Relaxed structures from a DFT study of K on B's site in BP (F-43m)

They can include metastable forms and reference structures, such as a clean host or a free molecule. Learned potentials proposed many of the starting structures, and made any amorphous part.

A periodic cell (B26KP27), relaxed in r2SCAN with forces of up to 0.17 eV/Å left:
54
Lattice="-6.8043 0 6.8043 0 6.8043 6.8043 -6.8043 6.8043 0" pbc="T T T"
B -4.535 4.511 0.037
B -6.794 4.57 2.24
B -2.26 4.464 2.263
B -4.5 6.698 2.312
B -6.815 9.044 2.307
P -3.412 3.345 3.402
P -5.667 5.64 3.419
P -7.946 7.895 3.398
B -4.549 4.474 4.549
B -2.284 6.634 4.516
B -6.804 6.782 4.547
B -6.829 11.28 4.536
B -9.085 9.026 4.552
B -4.566 9.091 4.589
P -5.694 3.357 5.687
P -7.944 5.65 5.671
P -3.418 5.6 5.681
P -10.226 7.897 5.692
P -5.681 7.917 5.675
P -7.956 10.171 5.675
K -6.647 0.716 6.567
B -6.81 4.509 6.811
B -9.072 6.781 6.824
B -4.539 6.775 6.8
B -6.806 9.055 6.814
B -2.328 9.068 6.788
B -9.06 11.316 6.819
B -11.289 9.087 6.862
P -7.923 3.335 7.912
P -5.674 5.646 7.933
P -7.938 7.923 7.938
P -3.404 7.904 7.929
P -10.168 10.242 7.933
P -5.676 10.196 7.945
P -7.974 12.44 7.935
P -10.184 5.635 7.952
P -12.06 8.202 8.415
B -6.816 6.771 9.072
B -4.552 9.034 9.072
B -9.027 9.111 9.057
B -11.336 11.343 9.085
B -9.075 13.572 9.068
P -7.909 10.284 10.146
P -7.933 5.598 10.177
P -5.695 7.907 10.205
P -12.483 10.205 10.215
P -10.204 12.496 10.199
P -10.118 8.042 10.296
B -6.861 9.115 11.245
B -9.084 11.348 11.343
B -11.347 13.555 11.335
P -8.487 8.307 11.935
P -12.333 12.231 12.302
P -10.236 10.242 12.519

A periodic cell (B26KP27), relaxed in r2SCAN with forces of up to 0.16 eV/Å left:
54
Lattice="-6.8043 0 6.8043 0 6.8043 6.8043 -6.8043 6.8043 0" pbc="T T T"
B -6.766 4.54 2.246
B -2.272 0.021 2.262
P -5.657 5.685 3.349
P -3.381 3.411 3.352
P -7.919 7.924 3.353
B -4.502 0.081 4.486
B -6.744 2.312 4.468
B -2.241 2.279 4.493
B -9.038 4.543 4.536
B -4.516 4.546 4.494
B -6.785 6.807 4.5
P -5.645 3.419 5.632
P -7.911 5.681 5.63
P -3.387 5.672 5.638
P -5.662 7.939 5.632
P -10.175 7.961 5.635
P -7.915 10.212 5.633
B -4.504 2.295 6.74
B -2.256 4.531 6.745
B -9.078 2.28 6.798
B -11.299 4.531 6.793
B -6.786 4.539 6.773
B -9.05 6.813 6.772
B -4.525 6.804 6.774
B -6.79 9.078 6.773
P -7.918 3.388 7.887
P -10.193 5.684 7.895
P -5.654 5.669 7.902
P -7.923 7.947 7.903
P -3.384 7.933 7.898
P -10.191 10.211 7.94
P -5.661 10.23 7.884
P -12.178 8.196 8.135
P -8.25 12.183 8.211
B -6.813 2.262 9.042
B -9.051 4.539 9.023
B -6.785 6.812 9.036
B -4.518 9.088 9.022
B -4.549 4.532 9.059
B -11.314 6.79 9.055
B -9.045 9.066 9.058
P -7.917 5.669 10.155
P -10.182 7.924 10.201
P -5.65 7.959 10.152
P -12.501 10.174 10.173
P -7.896 10.214 10.183
P -10.225 12.462 10.226
B -6.805 4.503 11.261
B -9.072 6.757 11.282
B -11.339 9.061 11.327
P -8.377 8.392 11.966
P -11.986 12.052 11.966
P -10.191 10.202 12.469
K -6.846 6.755 13.332

A periodic cell (B63KP64, charge +2, atomic moments summing to 1.2 μB), relaxed in r2SCAN:
128
Lattice="-9.0723 0 9.0723 0 9.0723 9.0723 -9.0723 9.0723 0" pbc="T T T"
B -4.552 4.547 0.022
B -6.789 6.789 0.02
K -0.217 0.243 0.326
B -4.532 2.265 2.273
B -6.804 4.531 2.278
B -2.268 4.532 2.275
B -9.056 6.756 2.317
B -4.534 6.801 2.278
B -6.754 9.052 2.318
P -3.399 3.399 3.404
P -5.67 5.67 3.406
P -7.946 7.945 3.423
P -10.192 10.194 3.414
B -6.799 2.27 4.536
B -9.053 4.535 4.546
B -4.535 4.533 4.539
B -6.803 6.8 4.54
B -2.272 6.799 4.539
B -11.338 11.337 4.536
B -4.55 0.016 4.559
B -0.016 4.55 4.565
B -11.347 6.8 4.568
B -9.071 9.069 4.557
B -4.537 9.052 4.55
B -6.805 11.344 4.562
P -5.668 3.402 5.673
P -7.938 5.678 5.68
P -3.402 5.668 5.674
P -10.209 7.94 5.689
P -5.677 7.938 5.681
P -12.467 10.207 5.678
P -7.939 10.209 5.689
P -10.208 12.47 5.681
B -6.784 0.023 6.79
B -9.035 2.313 6.762
B -11.345 4.547 6.82
B -6.799 4.54 6.804
B -13.615 6.809 6.827
B -9.071 6.806 6.815
B -4.539 6.797 6.806
B -0.015 6.787 6.793
B -2.31 9.041 6.765
B -11.34 9.074 6.817
B -6.808 9.068 6.815
B -13.601 11.343 6.804
B -9.076 11.338 6.817
B -4.548 11.341 6.818
B -11.345 13.601 6.808
B -6.813 13.611 6.823
P -7.938 3.426 7.945
P -10.208 5.682 7.947
P -5.675 5.676 7.944
P -12.473 7.943 7.95
P -3.423 7.94 7.947
P -14.724 10.209 7.939
P -5.681 10.208 7.947
P -12.472 12.471 7.944
P -7.942 12.471 7.949
P -10.208 14.725 7.944
P -7.942 7.942 7.95
P -10.207 10.207 7.95
B -6.749 2.32 9.037
B -2.317 6.753 9.048
B -11.379 2.312 9.075
B -4.536 4.538 9.059
B -9.069 4.551 9.079
B -11.341 6.807 9.084
B -6.807 6.806 9.079
B -13.602 9.076 9.083
B -9.075 9.072 9.084
B -4.549 9.067 9.079
B -11.341 11.339 9.082
B -6.809 11.338 9.084
B -9.077 13.601 9.083
P -10.193 3.415 10.204
P -12.472 5.674 10.214
P -7.938 5.682 10.218
P -14.731 7.941 10.211
P -10.208 7.941 10.216
P -5.681 7.939 10.217
P -12.469 10.209 10.217
P -7.942 10.207 10.216
P -3.41 10.194 10.202
P -14.707 12.514 10.231
P -10.21 12.469 10.217
P -5.675 12.471 10.214
P -12.52 14.702 10.234
P -7.942 14.729 10.212
P -16.565 10.618 10.593
P -10.591 16.59 10.576
B -6.809 9.073 11.349
B -9.074 11.339 11.349
B -6.809 4.553 11.359
B -9.076 6.807 11.35
B -4.559 6.801 11.357
B -11.342 9.07 11.35
B -13.597 11.337 11.356
B -18.131 11.396 11.394
B -11.346 13.592 11.357
B -11.382 18.134 11.386
P -10.208 5.673 12.48
P -12.475 7.938 12.48
P -7.942 7.942 12.481
P -14.709 10.207 12.526
P -10.209 10.208 12.477
P -5.672 10.207 12.476
P -17.01 12.522 12.535
P -12.478 12.472 12.491
P -7.938 12.472 12.478
P -14.755 14.749 12.496
P -10.221 14.704 12.528
P -12.52 16.995 12.53
B -6.818 6.81 13.625
B -9.076 9.074 13.61
B -11.343 11.336 13.612
B -13.614 13.612 13.625
P -10.206 7.936 14.735
P -12.512 10.206 14.723
P -7.934 10.208 14.731
P -10.215 12.51 14.721
P -17.018 14.731 14.746
P -14.734 17.006 14.742
P -14.749 12.481 14.762
P -12.485 14.746 14.766
P -10.552 10.563 16.62
P -16.838 16.846 16.84
P -12.517 12.515 17.021
P -14.737 14.731 17.027

A periodic cell (B63KP64, charge +2, atomic moments summing to 1.2 μB), relaxed in r2SCAN:
128
Lattice="-9.0723 0 9.0723 0 9.0723 9.0723 -9.0723 9.0723 0" pbc="T T T"
B -2.297 2.302 0.019
B -4.538 4.535 0.022
B -6.771 6.778 0.015
K -9.056 9.038 0.213
B -2.308 0.02 2.312
B -4.537 2.27 2.276
B -0.008 2.317 2.315
B -6.805 4.54 2.275
B -2.269 4.537 2.276
B -9.071 6.765 2.318
B -4.536 6.803 2.276
B -6.758 9.062 2.317
P -3.401 3.403 3.406
P -5.671 5.674 3.406
P -7.948 7.948 3.421
P -10.198 10.203 3.42
B -4.537 0.019 4.547
B -6.798 2.273 4.535
B -9.053 4.531 4.549
B -4.535 4.536 4.54
B -6.803 6.803 4.54
B -2.271 6.801 4.539
B -11.34 11.342 4.542
B -0.016 4.539 4.554
B -11.341 6.797 4.565
B -9.073 9.073 4.556
B -4.531 9.056 4.552
B -6.803 11.34 4.558
P -5.668 3.405 5.673
P -7.937 5.678 5.679
P -3.402 5.672 5.675
P -10.207 7.94 5.688
P -5.675 7.94 5.68
P -12.466 10.209 5.679
P -7.938 10.209 5.688
P -10.207 12.472 5.682
B -6.761 0.038 6.766
B -9.041 2.306 6.773
B -11.338 4.54 6.82
B -6.799 4.541 6.805
B -13.603 6.803 6.822
B -9.069 6.806 6.815
B -4.538 6.8 6.808
B -0.016 6.774 6.774
B -2.301 9.049 6.776
B -11.338 9.074 6.816
B -6.806 9.07 6.815
B -13.599 11.346 6.803
B -9.074 11.339 6.816
B -4.54 11.337 6.818
B -11.342 13.608 6.809
B -6.806 13.603 6.818
P -7.938 3.426 7.944
P -10.206 5.68 7.947
P -5.673 5.677 7.944
P -12.468 7.942 7.947
P -7.94 7.942 7.949
P -3.421 7.942 7.949
P -14.72 10.212 7.94
P -10.205 10.208 7.949
P -5.678 10.208 7.947
P -12.468 12.474 7.943
P -7.94 12.471 7.948
P -10.204 14.733 7.949
B -6.754 2.32 9.041
B -9.069 4.548 9.08
B -4.533 4.536 9.06
B -11.339 6.807 9.083
B -6.805 6.805 9.079
B -2.316 6.762 9.059
B -13.599 9.076 9.079
B -9.072 9.072 9.082
B -4.547 9.07 9.081
B -11.338 11.34 9.08
B -6.808 11.339 9.083
B -9.075 13.602 9.081
P -10.198 3.418 10.208
P -12.471 5.675 10.214
P -7.937 5.68 10.216
P -14.73 7.947 10.208
P -10.206 7.941 10.215
P -5.679 7.939 10.216
P -12.466 10.21 10.216
P -7.94 10.207 10.214
P -3.416 10.204 10.208
P -14.707 12.511 10.225
P -10.207 12.47 10.215
P -5.675 12.475 10.213
P -12.516 14.701 10.23
P -7.949 14.738 10.208
P -16.604 10.614 10.583
P -10.613 16.626 10.593
B -9.074 6.806 11.348
B -11.339 9.07 11.348
B -6.807 9.072 11.347
B -9.071 11.339 11.347
B -6.808 4.547 11.353
B -4.555 6.798 11.352
B -13.597 11.336 11.354
B -11.343 13.592 11.356
P -10.207 5.674 12.479
P -12.473 7.94 12.479
P -7.939 7.94 12.477
P -14.707 10.205 12.523
P -10.207 10.208 12.476
P -5.672 10.208 12.475
P -17.011 12.512 12.525
P -12.475 12.469 12.49
P -7.937 12.475 12.476
P -14.751 14.743 12.49
P -10.217 14.701 12.527
P -12.513 16.991 12.523
B -6.812 6.803 13.614
B -9.072 9.073 13.607
B -11.338 11.333 13.616
B -13.61 13.608 13.622
P -10.204 7.941 14.733
P -12.502 10.204 14.729
P -7.935 10.211 14.728
P -10.21 12.502 14.727
P -17.014 14.714 14.729
P -14.714 17 14.723
P -14.744 12.475 14.758
P -12.478 14.741 14.763
P -10.49 10.501 16.711
P -16.7 16.73 16.692
P -12.503 12.502 17.021
P -14.719 14.714 17.024

A periodic cell (B63KP64, charge +1, atomic moments summing to 0.6 μB), relaxed in r2SCAN:
128
Lattice="-9.0723 0 9.0723 0 9.0723 9.0723 -9.0723 9.0723 0" pbc="T T T"
B -4.518 4.518 0.016
K -8.743 8.691 0.447
B -2.319 0.029 2.32
B -4.536 2.267 2.277
B -0.022 2.322 2.32
B -6.804 4.538 2.278
B -2.266 4.538 2.277
B -4.536 6.805 2.277
P -3.401 3.402 3.407
P -5.671 5.671 3.408
P -7.949 7.946 3.425
P -10.2 10.201 3.423
B -4.534 0.014 4.548
B -6.8 2.268 4.541
B -4.535 4.536 4.543
B -0.013 4.535 4.548
B -6.803 6.803 4.544
B -2.267 6.803 4.542
B -11.341 11.343 4.545
B -9.063 4.511 4.57
B -11.34 6.793 4.567
B -9.074 9.073 4.56
B -4.515 9.065 4.567
B -6.797 11.34 4.563
P -5.669 3.403 5.676
P -7.937 5.668 5.682
P -3.402 5.671 5.676
P -10.205 7.933 5.691
P -5.668 7.937 5.682
P -12.468 10.205 5.681
P -7.934 10.204 5.69
P -10.205 12.47 5.682
B -6.756 0.037 6.758
B -9.078 2.274 6.806
B -11.332 4.524 6.824
B -6.8 4.539 6.812
B -13.596 6.798 6.818
B -9.068 6.801 6.819
B -4.537 6.802 6.813
B -0.025 6.762 6.759
B -11.337 9.072 6.817
B -6.801 9.069 6.819
B -2.271 9.079 6.807
B -13.602 11.345 6.807
B -9.072 11.338 6.817
B -4.524 11.331 6.823
B -11.342 13.607 6.809
B -6.8 13.595 6.816
P -7.942 3.409 7.937
P -5.669 5.67 7.946
P -12.465 7.934 7.95
P -3.408 7.944 7.94
P -14.723 10.207 7.946
P -12.468 12.471 7.947
P -7.935 12.464 7.95
P -10.201 14.728 7.949
P -10.202 5.666 7.951
P -7.935 7.936 7.951
P -10.203 10.203 7.951
P -5.666 10.202 7.951
B -6.753 2.325 9.04
B -2.321 6.759 9.047
B -11.343 2.272 9.072
B -9.066 4.537 9.085
B -4.533 4.534 9.066
B -15.829 6.758 9.069
B -11.335 6.802 9.085
B -6.802 6.802 9.083
B -13.595 9.075 9.08
B -9.069 9.07 9.084
B -4.536 9.067 9.086
B -11.337 11.338 9.082
B -6.801 11.335 9.085
B -9.075 13.595 9.081
P -10.21 3.406 10.208
P -12.472 5.669 10.215
P -7.936 5.672 10.217
P -14.73 7.949 10.208
P -10.203 7.936 10.218
P -5.673 7.935 10.217
P -12.464 10.205 10.22
P -7.936 10.203 10.218
P -3.406 10.211 10.208
P -14.703 12.507 10.224
P -10.205 12.463 10.22
P -5.669 12.471 10.215
P -12.507 14.701 10.225
P -7.951 14.73 10.209
P -16.622 10.64 10.579
P -10.666 16.607 10.612
B -9.07 6.802 11.351
B -15.819 9.088 11.405
B -11.335 9.069 11.352
B -6.802 9.07 11.351
B -13.592 11.338 11.36
B -9.069 11.335 11.352
B -15.875 13.618 11.355
B -11.339 13.588 11.362
B -9.096 15.811 11.416
B -13.621 15.871 11.355
P -10.206 5.669 12.482
P -12.471 7.937 12.485
P -7.936 7.936 12.481
P -14.694 10.205 12.536
P -10.203 10.203 12.487
P -5.669 10.206 12.481
P -17.007 12.506 12.524
P -12.465 12.462 12.498
P -7.937 12.471 12.485
P -14.74 14.738 12.491
P -10.206 14.684 12.543
P -12.506 17 12.524
B -9.067 9.069 13.616
B -11.331 11.331 13.63
B -13.604 13.602 13.626
B -15.876 15.873 13.611
P -10.212 7.944 14.744
P -7.942 10.215 14.742
P -17.009 14.705 14.722
P -14.705 17.004 14.72
P -12.469 10.194 14.757
P -14.732 12.465 14.765
P -10.194 12.468 14.758
P -12.467 14.729 14.766
P -16.658 16.675 16.615
P -10.256 10.26 16.961
P -12.47 12.47 17.032
P -14.701 14.698 17.023

A periodic cell (B26KP27, charge +1, atomic moments summing to 0.6 μB), relaxed in r2SCAN with forces of up to 0.14 eV/Å left:
54
Lattice="-6.8043 0 6.8043 0 6.8043 6.8043 -6.8043 6.8043 0" pbc="T T T"
B -2.307 2.286 0.035
B -4.532 4.533 0.021
B -2.316 0.05 2.299
B -4.552 2.298 2.257
B -0.056 2.255 2.258
B -6.795 4.537 2.291
B -4.561 6.786 2.264
P -3.414 3.425 3.394
P -5.692 5.686 3.403
P -7.967 7.943 3.408
B -4.537 0.108 4.519
B -6.765 2.299 4.515
B -2.276 2.306 4.543
B -4.543 4.554 4.541
B -6.829 6.812 4.539
B -2.309 6.796 4.494
B -4.57 9.069 4.538
B -9.084 4.534 4.569
P -5.678 3.424 5.67
P -7.955 5.681 5.666
P -3.413 5.693 5.68
P -5.694 7.944 5.663
P -10.208 7.976 5.673
P -7.938 10.238 5.681
K -0.208 6.551 6.498
B -4.546 2.294 6.79
B -6.828 4.542 6.802
B -2.302 4.534 6.822
B -9.091 6.817 6.799
B -4.562 6.812 6.807
B -6.822 9.084 6.804
P -7.958 3.404 7.926
P -10.225 5.685 7.925
P -5.696 5.674 7.925
P -7.957 7.949 7.925
P -3.432 7.938 7.934
P -10.243 10.2 7.943
P -5.703 10.231 7.922
P -12.327 8.103 8.086
P -8.29 12.193 8.33
B -9.088 4.549 9.063
B -4.594 4.52 9.064
B -6.819 6.82 9.059
B -9.098 9.06 9.068
P -7.945 5.684 10.182
P -10.247 7.928 10.191
P -5.685 7.965 10.171
P -12.533 10.167 10.173
P -7.968 10.192 10.216
P -10.283 12.426 10.253
B -6.812 4.514 11.281
P -12.015 12.092 12.005
P -8.345 8.369 12.052
P -10.232 10.199 12.507

A periodic cell (B26KP27, charge +1, atomic moments summing to 1.7 μB), relaxed in r2SCAN with forces of up to 0.17 eV/Å left:
54
Lattice="-6.8043 0 6.8043 0 6.8043 6.8043 -6.8043 6.8043 0" pbc="T T T"
K -6.586 6.583 0.354
B -2.277 0.038 2.264
P -3.387 3.408 3.36
P -5.665 5.684 3.361
P -7.913 7.935 3.36
B -4.505 0.041 4.488
B -6.769 2.269 4.512
B -2.25 2.272 4.494
B -9.05 4.535 4.529
B -4.523 4.543 4.495
B -6.789 6.809 4.508
P -5.659 3.417 5.628
P -7.917 5.675 5.637
P -3.395 5.679 5.628
P -10.178 7.94 5.63
P -5.655 7.936 5.637
P -7.918 10.199 5.631
B -4.498 2.298 6.713
B -2.275 4.516 6.715
B -9.056 2.273 6.798
B -11.296 4.511 6.786
B -6.784 4.543 6.777
B -9.051 6.811 6.773
B -4.521 6.804 6.776
B -6.791 9.069 6.773
P -7.916 3.413 7.899
P -10.184 5.684 7.894
P -5.653 5.674 7.902
P -7.921 7.94 7.903
P -3.392 7.936 7.899
P -10.191 10.21 7.9
P -5.665 10.204 7.894
P -12.041 8.384 8.29
P -8.373 12.049 8.304
B -9.058 4.542 9.04
B -4.526 4.546 9.046
B -6.786 6.806 9.039
B -9.049 9.067 9.049
B -4.521 9.078 9.04
B -6.82 2.299 9.067
B -11.283 6.796 9.081
B -6.779 11.299 9.083
P -7.922 5.679 10.159
P -10.169 7.941 10.195
P -5.658 7.943 10.159
P -12.456 10.212 10.18
P -7.923 10.186 10.196
P -10.191 12.475 10.181
B -6.825 4.526 11.295
B -9.052 6.791 11.314
B -11.32 9.069 11.332
P -12.122 12.143 12.071
P -8.078 8.1 12.28
P -10.173 10.192 12.456

A periodic cell (B26KP27, charge +3, net moment 1 μB), relaxed in HSE06 with forces of up to 0.15 eV/Å left:
54
Lattice="-6.8043 0 6.8043 0 6.8043 6.8043 -6.8043 6.8043 0" pbc="T T T"
B -2.289 2.271 0.04
B -4.531 4.517 0.037
B -2.29 0.033 2.273
B -0.045 2.27 2.272
B -6.781 4.519 2.273
B -2.281 4.525 2.268
B -4.533 6.76 2.272
P -3.412 3.395 3.393
P -5.685 5.668 3.408
P -7.943 7.926 3.409
B -4.534 0.039 4.514
B -6.777 2.27 4.516
B -2.28 2.268 4.532
B -4.543 4.523 4.532
B -0.046 4.519 4.513
B -6.814 6.797 4.536
B -2.288 6.753 4.516
B -4.549 9.064 4.545
P -5.686 3.408 5.67
P -7.943 5.666 5.661
P -3.428 5.668 5.67
P -10.199 7.926 5.67
P -5.684 7.928 5.661
P -7.94 10.188 5.671
B -4.534 2.271 6.771
B -6.816 4.535 6.799
B -2.29 4.519 6.772
B -9.074 6.795 6.799
B -4.553 6.799 6.8
B -6.811 9.059 6.799
P -7.942 3.41 7.924
P -10.198 5.669 7.923
P -5.686 5.668 7.918
P -7.941 7.925 7.917
P -3.43 7.926 7.925
P -5.687 10.186 7.923
P -10.216 10.198 7.967
P -12.151 8.26 8.27
P -8.287 12.138 8.274
B -4.563 4.542 9.061
B -6.813 6.797 9.056
B -9.064 9.051 9.062
B -4.544 9.071 9.072
P -7.94 5.669 10.174
P -5.686 7.926 10.174
P -10.212 7.953 10.198
P -12.47 10.2 10.197
P -7.961 10.197 10.197
P -10.219 12.442 10.198
B -9.077 11.332 11.35
P -8.311 8.287 12.101
P -12.11 12.103 12.088
P -10.214 10.197 12.478
K -6.807 6.781 13.559

A periodic cell (B26KP27, charge +2, net moment 2 μB), relaxed in HSE06:
54
Lattice="-6.8043 0 6.8043 0 6.8043 6.8043 -6.8043 6.8043 0" pbc="T T T"
B -2.272 2.277 0.007
B -4.53 4.533 0.007
K -6.808 6.815 0.529
P -5.696 5.699 3.342
P -7.91 7.914 3.343
P -3.401 3.405 3.354
B -4.535 0.044 4.52
B -6.761 2.27 4.521
B -2.254 2.259 4.469
B -4.548 4.55 4.468
B -0.04 4.54 4.523
B -6.803 6.807 4.512
B -2.267 6.764 4.519
B -9.073 4.535 4.553
B -4.533 9.078 4.553
P -5.665 3.442 5.63
P -7.929 5.68 5.647
P -3.441 5.671 5.627
P -10.165 7.942 5.628
P -5.677 7.934 5.647
P -7.941 10.171 5.63
B -4.494 2.308 6.682
B -2.308 4.501 6.681
B -6.796 4.55 6.786
B -9.059 6.812 6.786
B -4.547 6.801 6.786
B -6.81 9.063 6.786
P -7.919 3.416 7.906
P -10.194 5.689 7.905
P -5.673 5.677 7.92
P -7.933 7.936 7.92
P -3.412 7.924 7.906
P -5.686 10.197 7.906
P -10.205 10.209 8.033
P -12.01 8.404 8.229
P -8.399 12.014 8.228
B -9.07 4.54 9.045
B -4.536 9.074 9.045
B -6.782 2.322 9.073
B -4.567 4.57 9.104
B -11.29 6.824 9.072
B -6.803 6.807 9.057
B -2.316 6.788 9.073
B -9.039 9.043 9.104
B -6.823 11.292 9.071
P -7.937 5.672 10.169
P -10.186 7.936 10.231
P -5.669 7.941 10.169
P -12.481 10.231 10.233
P -7.929 10.188 10.232
P -10.225 12.482 10.231
P -8.141 8.143 12.229
P -12.274 12.279 12.235
P -10.205 10.209 12.487

A periodic cell (B26KP27, charge -1, net moment 1 μB), relaxed in HSE06:
54
Lattice="-6.8043 0 6.8043 0 6.8043 6.8043 -6.8043 6.8043 0" pbc="T T T"
K -6.805 6.814 0.864
P -3.399 3.405 3.346
P -5.679 5.684 3.352
P -7.925 7.931 3.354
B -2.26 2.267 4.487
B -4.54 4.544 4.485
B -6.802 6.808 4.514
P -5.677 3.41 5.61
P -7.938 5.672 5.64
P -3.406 5.682 5.609
P -10.198 7.932 5.61
P -5.666 7.944 5.641
P -7.927 10.206 5.611
B -4.509 2.298 6.672
B -2.292 4.513 6.673
B -6.792 4.54 6.777
B -9.069 6.818 6.777
B -4.534 6.798 6.777
B -6.812 9.075 6.777
P -7.924 3.397 7.892
P -10.213 5.685 7.893
P -5.667 5.673 7.913
P -7.936 7.941 7.913
P -3.39 7.93 7.893
P -5.679 10.217 7.892
P -10.205 10.21 7.952
P -11.954 8.462 8.299
P -8.453 11.957 8.299
B -9.065 4.544 9.03
B -4.538 9.071 9.03
B -6.786 2.341 9.099
B -4.554 4.559 9.084
B -11.274 6.822 9.097
B -6.802 6.807 9.051
B -2.33 6.792 9.099
B -9.051 9.057 9.083
B -6.817 11.276 9.097
P -7.937 5.672 10.177
P -10.167 7.924 10.227
P -5.666 7.943 10.176
P -7.918 10.17 10.227
P -12.492 10.251 10.229
P -10.243 12.496 10.228
B -6.791 4.555 11.323
B -9.06 6.818 11.315
B -4.547 6.796 11.319
B -11.331 9.085 11.34
B -6.812 9.063 11.319
B -9.078 11.335 11.339
P -7.962 7.963 12.379
P -12.45 12.46 12.39
P -10.204 10.209 12.479
B -9.056 9.062 13.551
B -11.35 11.356 13.552

A periodic cell (B26KP27, charge -2), relaxed in HSE06:
54
Lattice="-6.8043 0 6.8043 0 6.8043 6.8043 -6.8043 6.8043 0" pbc="T T T"
K -6.809 6.815 0.842
P -3.4 3.405 3.347
P -5.67 5.674 3.358
P -7.936 7.94 3.36
B -2.267 2.271 4.498
B -4.535 4.538 4.497
B -6.803 6.806 4.509
P -5.682 3.391 5.608
P -7.942 5.667 5.635
P -3.388 5.683 5.607
P -10.219 7.931 5.609
P -5.664 7.945 5.634
P -7.925 10.223 5.608
B -4.521 2.291 6.684
B -2.282 4.519 6.684
B -6.794 4.533 6.769
B -9.077 6.816 6.768
B -4.528 6.797 6.769
B -6.812 9.08 6.768
P -7.927 3.39 7.889
P -10.22 5.682 7.889
P -5.665 5.669 7.901
P -7.941 7.944 7.901
P -3.385 7.931 7.89
P -10.205 10.209 7.865
P -5.677 10.222 7.888
P -11.928 8.49 8.372
P -8.48 11.929 8.37
B -9.066 4.543 9.024
B -4.541 4.544 9.048
B -6.803 6.807 9.036
B -9.065 9.069 9.048
B -4.539 9.07 9.024
B -6.806 2.331 9.102
B -11.285 6.802 9.099
B -2.323 6.81 9.101
B -6.798 11.284 9.099
P -7.936 5.673 10.169
P -10.172 7.928 10.197
P -5.67 7.94 10.169
P -12.486 10.245 10.199
P -7.924 10.175 10.197
P -10.24 12.489 10.199
B -6.78 4.544 11.307
B -9.068 6.83 11.301
B -4.539 6.783 11.304
B -11.332 9.083 11.328
B -6.826 9.072 11.304
B -9.078 11.334 11.328
P -7.965 7.966 12.366
P -12.448 12.454 12.373
P -10.205 10.209 12.465
B -9.06 9.065 13.54
B -11.349 11.353 13.54

A periodic cell (B26KP27, charge +4), relaxed in HSE06 with forces of up to 0.15 eV/Å left:
54
Lattice="-6.8043 0 6.8043 0 6.8043 6.8043 -6.8043 6.8043 0" pbc="T T T"
B -2.292 2.274 0.072
B -4.526 4.513 0.065
B -2.289 0.043 2.274
B -4.546 2.265 2.293
B -0.057 2.271 2.273
B -6.771 4.519 2.275
B -2.28 4.529 2.292
B -4.537 6.753 2.272
P -3.412 3.397 3.41
P -5.683 5.667 3.416
P -7.946 7.93 3.419
B -4.534 0.017 4.526
B -6.791 2.27 4.531
B -2.281 2.267 4.541
B -4.544 4.526 4.54
B -0.027 4.519 4.526
B -6.814 6.797 4.535
B -2.287 6.777 4.529
B -4.558 9.048 4.518
P -5.695 3.414 5.674
P -7.942 5.669 5.659
P -3.43 5.679 5.673
P -10.198 7.916 5.674
P -5.685 7.924 5.659
P -7.931 10.184 5.675
B -4.544 2.263 6.763
B -6.821 4.541 6.8
B -2.283 4.527 6.766
B -9.07 6.791 6.798
B -4.557 6.803 6.799
B -6.806 9.054 6.799
P -7.944 3.431 7.934
P -10.181 5.669 7.931
P -5.688 5.673 7.914
P -7.937 7.922 7.913
P -3.45 7.928 7.935
P -10.216 10.197 7.942
P -5.685 10.167 7.931
P -12.168 8.255 8.267
P -8.277 12.146 8.277
B -4.556 4.538 9.039
B -9.071 9.052 9.041
B -6.814 6.797 9.055
P -7.927 5.683 10.188
P -5.699 7.912 10.186
P -10.219 7.958 10.172
P -12.452 10.193 10.172
P -7.976 10.2 10.174
P -10.21 12.434 10.172
B -9.066 11.345 11.323
P -8.32 8.309 12.141
P -12.092 12.081 12.119
P -10.213 10.196 12.397
K -6.81 6.773 13.523

A periodic cell (B26KP27, net moment 2 μB), relaxed in HSE06 with forces of up to 0.15 eV/Å left:
54
Lattice="-6.8043 0 6.8043 0 6.8043 6.8043 -6.8043 6.8043 0" pbc="T T T"
K -6.806 6.811 0.827
P -3.401 3.404 3.341
P -5.681 5.684 3.356
P -7.926 7.93 3.357
B -2.264 2.269 4.482
B -4.538 4.54 4.482
B -6.803 6.807 4.513
P -5.676 3.412 5.612
P -7.939 5.67 5.637
P -3.409 5.68 5.611
P -10.197 7.933 5.611
P -5.667 7.944 5.637
P -7.93 10.202 5.612
B -4.509 2.298 6.682
B -2.293 4.511 6.682
B -6.795 4.539 6.771
B -9.071 6.814 6.771
B -4.535 6.799 6.771
B -6.811 9.074 6.771
P -7.921 3.396 7.889
P -10.215 5.688 7.889
P -5.669 5.673 7.902
P -7.937 7.94 7.901
P -3.391 7.925 7.889
P -10.205 10.209 7.934
P -5.685 10.217 7.888
P -11.965 8.451 8.315
P -8.445 11.966 8.314
B -9.072 4.538 9.019
B -6.803 6.807 9.037
B -4.534 9.076 9.019
B -6.793 2.334 9.095
B -4.553 4.556 9.066
B -11.279 6.816 9.094
B -2.327 6.798 9.095
B -9.053 9.058 9.066
B -6.813 11.28 9.094
P -7.943 5.666 10.151
P -10.165 7.939 10.219
P -5.663 7.947 10.151
P -7.934 10.168 10.219
P -12.477 10.251 10.22
P -10.246 12.479 10.22
B -6.815 4.554 11.308
B -9.057 6.795 11.306
B -4.55 6.818 11.307
B -11.329 9.086 11.341
B -6.791 9.061 11.307
B -9.081 11.331 11.341
P -7.965 7.967 12.329
P -12.448 12.453 12.332
P -10.205 10.209 12.485
B -9.046 9.051 13.56
B -11.364 11.367 13.56
